- PbSb2Te4 in #166: HSE06+D3 calculated smallest direct band-gap energy Eg,dir 0.41 eV, crystal density 7.34 g cm⁻³, formation energy with respect to competing phases 9 meV/atom
- AsSeS in #14: HSE06 calculated smallest direct band-gap energy Eg,dir 1.35 eV
- Cu2MgSiSeS3 in #31: HSE06 calculated smallest direct band-gap energy Eg,dir 2.81 eV, calculated E_gap with SO coupling 2.77 eV
- MgHfN2 in #141: HSE06 calculated smallest direct band-gap energy Eg,dir 1.76 eV, calculated E_gap with SO coupling 1.70 eV
- CaHg2Se2S in #36: r²SCAN+rVV10 calculated smallest direct band-gap energy Eg,dir 1.22 eV
- Ga4GeSb2Te in I-42m: HSE06 calculated smallest direct band-gap energy Eg,dir 0.91 eV
- SiAsS in #2: HSE06 calculated smallest direct band-gap energy Eg,dir 2.55 eV
- chalcopyrite zinc germanium phosphide in #122: HSE06 calculated smallest direct band-gap energy Eg,dir 2.01 eV [experiment: smallest direct gap = 2.34 eV (300 K, reflectance spectra)]
- Ba3CrO5 in I4/mcm: r²SCAN+U calculated smallest direct band-gap energy Eg,dir 1.78 eV
- Mg2CdO3 in #36: HSE06 calculated smallest direct band-gap energy Eg,dir 3.55 eV, crystal density 4.42 g cm⁻³, formation energy with respect to competing phases 62 meV/atom
- Mg2ZnO3 in #164: HSE06 calculated smallest direct band-gap energy Eg,dir 5.14 eV
- Ruddlesden-Popper Sr3Fe2O6 in #139: r²SCAN+U calculated smallest direct band-gap energy Eg,dir 2.47 eV
- ordered Ga0.2Al0.8Sb in #44: HSEsol calculated smallest direct band-gap energy Eg,dir 1.76 eV, calculated E_gap with SO coupling 1.32 eV, crystal density 4.55 g cm⁻³, formation energy with respect to competing phases 2 meV/atom [experiment: Ga0.2Al0.8Sb (alloy, F-43m): band gap = 1.49 eV (300 K, cast ingot, p-type 8.6e17 to 2.8e18 cm-3, optical)]
- Cu3POSe3 in #8: HSE06 calculated smallest direct band-gap energy Eg,dir 1.74 eV, crystal density 5.09 g cm⁻³, formation energy with respect to competing phases 95 meV/atom
- Ge2S3 in #12: HSE06 calculated smallest direct band-gap energy Eg,dir 2.82 eV
- zinc-blende beryllium polonide in #216: HSE06 calculated smallest direct band-gap energy Eg,dir 2.46 eV, calculated E_gap with SO coupling 1.40 eV
- SmScSe3 in #62: HSE06 (remark: 4f levels left out) calculated smallest direct band-gap energy Eg,dir 2.36 eV, calculated E_gap with SO coupling 2.11 eV
- LiPF6·3H2O in #186: HSE06 calculated smallest direct band-gap energy Eg,dir 7.98 eV
- ordered In0.75Al0.25P in #215: HSE06 calculated smallest direct band-gap energy Eg,dir 2.01 eV [experiment: In0.75Al0.25P (alloy, P63mc): band gap = 2.05 eV (nanostructure, 300 K, cathodoluminescence)]
- SrGa2As2 in #10: HSE06 calculated smallest direct band-gap energy Eg,dir 0.87 eV
- K3BAs2 in C2/c: HSE06 calculated smallest direct band-gap energy Eg,dir 2.40 eV
- Sr3Sn2O7 in Cmc21: r²SCANh calculated smallest direct band-gap energy Eg,dir 4.24 eV, crystal density 6.02 g cm⁻³, formation energy with respect to competing phases 0 meV/atom
- antimony selenoiodide in #62: HSE06 calculated smallest direct band-gap energy Eg,dir 1.99 eV
- Cu2CdGeTe2Se2 in C2: HSE06 calculated smallest direct band-gap energy Eg,dir 0.79 eV, calculated E_gap with SO coupling 0.66 eV